Computed values

Task: estimate the SevenNet-0 (machine-learned potential) result for Ba2OBr2 (Cmmm) (remark: without LO-TO splitting).
Answer: highest zone-center phonon 339 cm⁻¹

Q: What does LDA give for gamma′-Ni4N?
A: The lowest optical phonon at the zone centre (negative if imaginary) is 105.9 cm⁻¹.

Q: What does PET-OMAD-S (machine-learned potential) give for ScZn2Se3F (P-6m2, #187) (at 4 GPa)?
A: The volume is 16.5 Å³ per atom.

Q: What does PBEsol give for Ge4Te3Se (R3m)?
A: The formation energy is -0.12 eV per atom.

Task: estimate the PBE result for a free-standing 2D crystal of TiSSe.
Answer: density of states within about 0.2 eV of the Fermi level 0.260 states/eV per atom

Task: estimate the PBEsol result for Ti2CoNiSi2 (Amm2, #38).
Answer: formation energy -0.87 eV per atom

Task: estimate the PBE result for a sheet of Zr2SSe3.
Answer: electron effective mass 0.32 electron masses

Q: What does rev-vdW-DF2 give for α-PbO ((001) in-plane biaxial strain of -1%)?
A: The volume is 20.4 Å³ per atom.
When unstrained PbO (P4/nmm) is measured, the volume is 19.88 Å³/atom (300 K, diffraction).